DFT results

r2SCAN+rVV10 predicts that PdAg2Br6 [C2/m] has a heat of formation of -0.4 eV per atom.
r2SCAN meta-GGA predicts that TlLi2BO4 [I-42m] has a volume of 10 Å³/atom.
r2SCAN meta-GGA gives RuMg2LuO6 [P1] a total magnetic moment per atom of 0.0 μB/atom.
the Wannier-Mott model (on r2SCAN's masses and permittivity) predicts that In2Te3 [Cc] has an exciton binding energy in the hydrogenic Wannier model of 0.015 eV and an exciton Bohr radius (Wannier-Mott model) of 53.1 Å.
a test of r2SCAN+U's magnetic order (no splitting calculated) predicts that Fe4HoBaO7 [C2] has an average altermagnetic splitting ⟨ΔE⟩ from HSE06 of 0.000 eV.
r2SCAN meta-GGA predicts that VPS3 [Cmc21] has a total magnetic moment per atom of 0.0 μB/atom.
HSE06 hybrid DFT gives SnCs [C2/c] a computed energy gap of 1.5 eV.
r2SCAN meta-GGA gives Na2MnH2O [P21/c] a heat of formation of -0.8 eV per atom.
DFT (PBE) gives VCu2RbSe4 [Ama2] a volumetric mass density of 4.51 g/cm³, a formation energy ΔE_cp relative to the most competing phases of -47 meV atom⁻¹ and a cohesive energy of the solid of 3.68 eV per atom.
DFT (PBE) gives Cr4V [I4/m] (no spin) a volumetric mass density of 7.25 g/cm³, a cohesive energy of the solid of 4.42 eV per atom and a total DOS at the Fermi energy of 0.53 per eV per atom.
HSE06 hybrid DFT gives BiKClF7 [C2/m] a computed E_g^dir of 3.40 eV.
r2SCAN+U predicts that MnCrO4H2 [Pc] has a volumetric mass density of 3.88 g/cm³.
r2SCAN+U gives W2Fe3Mn3O12 [P1] a total magnetic moment per atom of 0.6 μB/atom.
r2SCAN+rVV10 gives GaMg2CuS4 [I-4] a heat of formation of -1.2 eV per atom.
r2SCAN+rVV10 gives AgAlP2Se6 [P-31c] a volume of 23 Å³/atom.
derived from r2SCAN and from the RPA on formation and cohesion (on PBE's orbitals) gives NbNaN2 [R-3m] a RPA correction to the formation energy of 0.16 eV per atom.
r2SCAN+rVV10 gives AuCu2Sr3As3 [Cmcm] a volumetric mass density of 6.57 g/cm³, a formation energy ΔE_cp relative to the most competing phases of -1 meV atom⁻¹ and a cohesive energy of the solid of 3.99 eV per atom.
r2SCAN meta-GGA predicts that MnFeCo2 [P4/mmm] has a volume of 12 Å³/atom.
r2SCAN+U predicts that Mo3Mg2BaO12 [P63/m] has a volume of 17 Å³/atom.
HSE06 hybrid DFT gives AgTlTeCl6 [P312] a computed energy gap of 3.0 eV.
r2SCAN meta-GGA predicts that CoBr3 [Cmc21] has a volume of 32 Å³/atom.
r2SCAN+rVV10 gives Cu4KSb2Se2 [P4/mmm] a volume of 21 Å³/atom.
DFT (PBE) predicts that Al3LaLi [I-4m2] has a volume of 22 Å³/atom.
DFT (PBE) predicts that Pb2P2O7 [C2/m] has a total magnetic moment per atom of 0.0 μB/atom.
r2SCAN meta-GGA predicts that Be2NiW2Si [Cmcm] has a bulk modulus of 262 GPa.
r2SCAN meta-GGA predicts that In3ZnAsSe4 [P1] has a heat of formation of -0.7 eV per atom.
r2SCAN meta-GGA gives PaYBa2O6 [Fm-3m] an optical dielectric constant calculated with r2SCAN of 4.05.
r2SCAN meta-GGA predicts that ordered Na0.5Li0.5FeCl3 [Pmn21] has a volume of 21 Å³/atom.
Experiment gives Ga2Eu (Imma) a volume of 22.42 Å³/atom (diffraction). r2SCAN meta-GGA gives Ga2Eu [Immm] a volume of 22 Å³/atom.
DFT (PBE) predicts that FeCaSrH6 [F-43m] has a heat of formation of -0.5 eV per atom.
r2SCAN+rVV10 predicts that Ca5Se4I2 [P-3m1] has a volumetric mass density of 3.97 g/cm³, a formation energy ΔE_cp relative to the most competing phases of 10 meV atom⁻¹ and a cohesive energy of the solid of 4.45 eV per atom.
r2SCAN+U gives Al3Cr5O12 [R3] a heat of formation of -2.7 eV per atom.